Simulation summary

* MnSiO3 in P21/c: SCAN bulk elastic modulus 94 GPa [experimental value: bulk modulus 102 GPa (clinopyroxene P21/c)]
* titanium oxybromide (TiOBr) in Pmmn, orthorhombic: optB86b-vdW net magnetic moment μ 0.0 μB per atom
* bismuth thiophosphate (BiPS4) in Ibca, orthorhombic, on the r2SCAN+rVV10 structure: HSE06 hybrid DFT calculated minimum vertical gap between the valence and conduction bands 2.29 eV
* ZrSeS in P3m1, trigonal: HSE06 hybrid DFT calculated band-gap energy 1.4 eV [experimental value: ZrSeS (P-3m1): band gap 1.46 eV (single crystal, n-type, approximate)]
* FeB-type MnB in Pnma: r2SCAN+D3 volume per atom 8 Å³/atom [experimental value: volume 8.58 Å³/atom (diffraction)]
* osmium digermanide (OsGe2) in C2/m, monoclinic: DFT-LDA calculated band-gap energy 0.0 eV
* orthoferrite YFeO3: BEEF-vdW volume per atom 12 Å³/atom [experimental value: volume 11.19 Å³/atom (diffraction)]
* NiB in Cmcm: RPBE ΔH_f -0.2 eV/atom [experimental value: formation enthalpy -46 kJ/mol, or -0.2384 eV/atom (quoted from thermochemical reference data)]
* half-Heusler hafnium nickel tin: r2SCANh a 6.064 Å [experimental value: a = 6.08 Å (half-Heusler, synchrotron powder XRD)]
* K4Si23 clathrate: revTPSS longitudinal wave velocity v_l 7.83 km s⁻¹, v_T 4.70 km s⁻¹, characteristic Debye temperature Θ 569 K [experimental value: Debye temperature 577 K (type-I clathrate)]
* monoclinic neodymium dititanate in P2_1, monoclinic: BLYP electronic part of the relative permittivity (ε_el) 5.24
* Pb2(VO)3(SeO3)5 in Pnma, orthorhombic: DFT (PBE) V spin moment 0.66 μB
* lutetium germanide Lu5Ge3 in P6_3/mcm, hexagonal: MACE-MPA-0 (a learned potential that was trained on PBE), at its own relaxed structure and not DFT's ΔH_f -0.8 eV/atom [experimental value: formation enthalpy -744.8 kJ/mol, or -0.9649 eV/atom (298.15 K)]
* terbium tetraboride (TbB4) in P4/mbm, tetragonal: r2SCANh second-order elastic constant C33 464 GPa, second-order elastic constant C44 119 GPa, second-order elastic constant C66 143 GPa
* perovskite barium tin oxide: revPBE+D3 static k value 22 [experimental value: static permittivity 18 (perovskite, 298 K)]
* TlBiS2 in R-3m, on the r2SCAN+rVV10 structure: CAM-B3LYP calculated band-gap energy 3.1 eV [experimental value: band gap 0.4 eV]
* rocksalt rubidium chloride in Fm-3m, cubic: HSEsol second-order elastic constant C33 40.2 GPa, second-order elastic constant C44 5.2 GPa, second-order elastic constant C66 5.2 GPa [experimental value: C44 4.7 GPa (cubic, 298 K)]
* alpha-germanium monotelluride: vdW-DF2 ΔH_f -0.2 eV/atom [experimental value: formation enthalpy -32.64 kJ/mol (298 K)]
* Ba(N3)2 in P21/m: HSE06 hybrid DFT calculated band-gap energy 5.1 eV
* rock-salt MnO in Fm-3m: revPBE Mn spin moment 4.09 μB [experimental value: ordered moment 4.79 μB (for Mn)]
* M'-yttrium tantalate in P2/c, monoclinic: vdW-DF2 ΔH_f -3.6 eV/atom [experimental value: formation enthalpy -2067 kJ/mol (M' monoclinic, powder, 298 K, oxide melt solution calorimetry with literature oxide enthalpies)]
* AlSb in F-43m: BLYP volume per atom 31 Å³/atom [experimental value: volume 28.86 Å³/atom (diffraction)]
* perovskite lanthanum rhodate: r2SCAN meta-GGA calculated minimum vertical gap between the valence and conduction bands 0.81 eV [experimental value: band gap 1.6 eV]
* AlB2-type holmium diboride: PBE0 ΔH_f -0.6 eV/atom
* Tl2TeBr6 in P4/mnc, tetragonal: PBE+D3 (remark: D3 may have made this false) ΔH_f -0.6 eV/atom
* half-Heusler MnNiSb: r2SCAN, corrected for spin-orbit coupling calculated band-gap energy 0.0 eV [experimental value: band gap 0 eV (C1_b half-Heusler, metallic, no gap)]
* wurtzite cadmium selenide: r2SCAN+D3 volume per atom 28 Å³/atom [experimental value: volume 28.05 Å³/atom (diffraction)]
* cubic Laves phase ZrCr2: HSEsol bulk elastic modulus 93 GPa [experimental value: bulk modulus 162 GPa (C15)]
* cesium antimonide Cs2Sb in Pnma, orthorhombic, on the r2SCAN+rVV10 structure: r2SCANh calculated minimum vertical gap between the valence and conduction bands 1.15 eV
* zinc silicate (Zn2SiO4) in R-3, rhombohedral: HSE06+D3 volume per atom 12 Å³/atom [experimental value: volume 12.46 Å³/atom (diffraction)]
* BeTe in F-43m: optB88-vdW ΔH_f -0.4 eV/atom
* calcite-type magnesium carbonate: r2SCAN+rVV10 cohesive energy E_coh 5.87 eV/atom [experimental value: cohesive energy 2725 kJ/mol (standard enthalpy of atomisation)]